Hg$_3$Tl$_2$Te$_4$ [C2/c] was studied in r2SCAN0, where its calculated E$_{gap}$ equals 2.4 eV. When it is measured, the optical gap is 0.9 eV (at an unstated temperature).

Within revPBE, uvarovite garnet Cr$_2$Ca$_3$Si$_3$O$_{12}$ is found to have a calculated E$_{gap}$ of 2.2 eV.

Within BLYP, Fe$_4$O$_5$ [Cmcm] is found to have a calculated E$_{gap}$ of 0.0 eV.

Within AM05, MgAgAs-type SnNiHf is found to have a calculated E$_{gap}$ of 0.4 eV. When it is measured, the band gap is 0.22 eV (half-Heusler, approximate, undoped).